First-principles data

PET-MAD-S 1.6 (machine-learned potential) predicts that Li₃MgLa₂Pd₄ [C222] has an aggregate shear-wave velocity V_S of 1.714 km/s and a Debye temperature from elastic wave velocities of 211.8 K.

rMGGAC predicts that ordered Ga₀.₅Al₀.₅N [P4/nmm] (external pressure of 4 GPa) has a calculated band gap of 3.8 eV.

WC predicts that CaPb2SnTe4 [P2/m] (+1.2% uniaxial strain along [001]) has a mean atomic volume of 33 Å³/atom.

When CuGaSe2 (I-42d) is measured, the volume is 21.76 Å³/atom (293 K, diffraction). rMS-RPBEl predicts that CuAu-ordered copper gallium selenide has a mean atomic volume of 22 Å³/atom.

As measured, unstrained GeO2 (P42/mnm) has an electronic permittivity of 4.4 (along c). As measured, unstrained GeO2 (tetragonal, rutile, P42/mnm) has a refractive index of 2.05. GGA-PBEsol predicts that argutite (germanium oxide) (uniaxial strain ε = +1% along [110]) has a wavenumber of the lowest-lying optical phonon at the Brillouin zone centre (negative if imaginary) of 152.4 cm⁻¹, a ⟨ε_∞⟩ of 4.432 and a polarization-averaged long-wavelength refractive index of 2.105.

r²SCAN gives Rb3YCl6 [R-3] a static dielectric constant ε_0 of 6.

r²SCAN predicts that Sn₃Si₂Ge₄C₃ [Cm] has a density of states within about 0.4 eV of the Fermi energy of 0.042 states/eV per atom, a highest Gamma-point phonon wavenumber of the calculated cell of 714.5 cm⁻¹ and a mixing energy relative to SnGe₂C and SnSi₂C in the R3m structure of -37.73 meV per atom.

In experiments on PdSn2 (I41/acd), the formation enthalpy is -150 kJ/mol, or -0.518 eV per atom (at 300 K, by direct drop calorimetry). vdW-DF2 gives PdSn₂ [Fm-3m] a heat of formation of -0.2 eV per atom.

HSE predicts that beta-copper(I) aluminate has a calculated band gap of 1.9 eV.

GGA-PBEsol predicts that ZnCu7 [Fm-3m] has a density of states within about 0.2 eV of the Fermi energy of 0.311 states/eV per atom.

GW (G₀W₀@r2SCAN) predicts that Zn₅S₂SeTe₂ [Cm] (+2% (001) biaxial strain) has a calculated direct band gap of 2.251 eV.

r²SCAN gives NaLiSrBr₄ [Cm] (external pressure of 2 GPa) a wavenumber of the lowest-lying optical phonon at the Brillouin zone centre (negative if imaginary) of 32.78 cm⁻¹.

PBEsol+D3 gives Cu2HgSiS4 [I-42m] a mean atomic volume of 19 Å³/atom.

GGA-PBEsol gives ordered HgS₀.₄Se₀.₆ [R3m] a heat of formation of -0.2 eV per atom.

HSE gives K3Ta2BiO9 [P-3m1] (+1.5% biaxial strain in the (0001) plane) a wavenumber of the lowest-lying optical phonon at the Brillouin zone centre (negative if imaginary) of 117.3 cm⁻¹.

rVV10 gives PNO₂F₆ [Cmmm] a Hill shear modulus of 9.33 GPa, a Young's modulus E in the Hill approximation of 24.64 GPa and a polycrystalline Poisson's ratio ν (Hill average) of 0.320.